Computed values

| crystal | symmetry | case | functional | remark | result | experiment |
|---|---|---|---|---|---|---|
| W4Mo3(001) | C2/m | 15.6 Å thin film | LDA (VWN) | doubtful: it includes the strain energy of another functional's geometry | surface energy 4.14 J/m² | - |
| YSc8(110) | I4/mmm | 13.8 Å thin film | MS1 | doubtful: it includes the strain energy of another functional's geometry | surface energy 1.20 J/m² | - |
| antiperovskite Ni3InN | - | - | HSE06 | - | density of states within about 0.4 eV of the Fermi level 0.196 states/eV per atom | - |
| Po2S3O | Pn-3m | - | rSCAN | doubtful: it includes the strain energy of another functional's geometry | energy of mixing from PoO2 and PoS2 in the Fm-3m structure 258.4 meV/atom | - |
| tetradymite-type Sb2SeTe2 | - | substitutional beryllium on the antimony site (BeSb), 1 in every 14 substituted | HSE06+D3(BJ) | - | calculated widest gap near the Fermi level 0.528 eV; calculated gap between filled and empty levels 0.000 eV | undoped Sb2SeTe2 (R-3m): band gap = 0.34 eV (296 K, optical transmission) |
| RhSb | - | (001) surface slab, about 10 Å thick, with germanium in place of the outermost antimony | PBEsol | - | work function 4.45 eV | - |
| BaCdOPo | P6_3mc | - | PBEsol | - | electron effective mass 0.10 electron masses | - |
| AuSb2F12 | P-1 | neutral fluorine monovacancy (VF) (site 4 of 6), 30-atom simulation cell, with respect to the elemental phases | LDA | doubtful: it includes the strain energy of another functional's geometry | formation energy 2.80 eV | - |